Calculated properties

Within r2SCAN, BaCa₂(AsO₄)₂ [R-3] is found to have an elastic shear modulus of 38 GPa and a modulus of elasticity in tension of 99 GPa. The (010) surface of Ge4Te3Se [P2/c] was studied in RPBE (remark: relaxed again to a b axis 7% longer than its try's), where its RPBE ΔE_ads(*H) equals 0.90 eV. Within HSE06, Zn₂InGaO₅ [P6₃/mmc] is found to have a calculated direct gap E_g^dir of 3.06 eV. When it is measured, the band gap is 3.23 eV (powder, optical gap). Within r2SCAN, the (011) surface of Zr2Ta3Ge4 [P21/c] is found to have a surface formation energy of 1.90 J/m². AgHg₇Cd₂₄Se₃₂ [P-43m] was studied in r²SCAN+rVV10, where its ΔH_f equals -0.58 eV atom⁻¹. Within r2SCAN, the (10-1) surface of Y6As5Se [C2/m] is found to have a surface formation energy of 0.73 J/m². SbPS₄ [P-1] was studied in r²SCAN+rVV10, where its elastic shear modulus equals 6 GPa and its modulus of elasticity in tension equals 15 GPa. TiO₂ [Fd-3m] was studied in r2SCAN, where its mean atomic volume equals 24.2 Å3/atom. When TiO2 (P42/mnm) is measured, the volume is 10.41 Å³/atom (diffraction). Within r2SCAN, TiAg₃ [P4/nmm] is found to have a mean atomic volume of 17.2 Å3/atom. The (100) surface of SrRhSi2 [P21/m] was studied in r2SCAN, where its electron work function equals 2.28 eV. Within r2SCAN, VMo₄Si₃(111) [I4/mcm] is found to have a surface formation energy of 2.66 J/m². rocksalt TlI was studied in r²SCAN+rVV10, where its total magnetic moment per atom equals 0.00 Bohr magnetons per atom. BaPd₂S₄ [P2₁/m] was studied in DD-r²SCANH with spin-orbit coupling, where its calculated VBM–CBM gap equals 1.70 eV. Ag8Hg16In7ZrSe32 [P1] was studied in r²SCAN+rVV10, where its compression modulus equals 42 GPa. Within r²SCAN+U, zircon-type YCrO₄ is found to have a lowest zone-center optical phonon frequency of 88 cm-1. Within r2SCAN, W₆Mo(11-20) [R-3] is found to have a surface formation energy of 3.64 J/m². Within r²SCAN+rVV10, Ba₃As₄(100) [Fdd2] is found to have a valence band maximum below the vacuum level of 2.97 eV. Within r²SCAN+rVV10, a Coᵢ center in Pb₃SnTe₄ [P4/mmm] is found to have a binding energy of a single interstitial Co atom of -1.68 eV, a volume change on inserting one Co atom of 17.8 Å^3 and a change in the cell's net magnetic moment due to a single cobalt interstitial of 1 Bohr magnetons. Within the study of doping limits (r²SCAN, against HSE06's band edges), CdIn2SnAs4 [I-42m] is found to have an n-type Fermi-level pinning position below the conduction band edge of -0.68 eV and a lowest Fermi level attainable by p-type doping, referenced to the VBM of 0.20 eV. Within r²SCAN+rVV10, HfNb2C2 [R-3m] is found to have an elastic shear modulus of 143 GPa and a modulus of elasticity in tension of 359 GPa. hexagonal TbMnO₃ was studied in r2SCAN, where its elastic shear modulus equals 76 GPa and its modulus of elasticity in tension equals 199 GPa. FeB-type TiSi(210) was studied in r²SCAN+rVV10, where its surface formation energy equals 1.82 J/m². Within PBEsol, HfCuSi2 [P4/nmm] is found to have a compression modulus of 146 GPa. Within r²SCAN+rVV10, ZnSnBiAs [R3m] is found to have a ΔH_f of 0.03 eV atom⁻¹.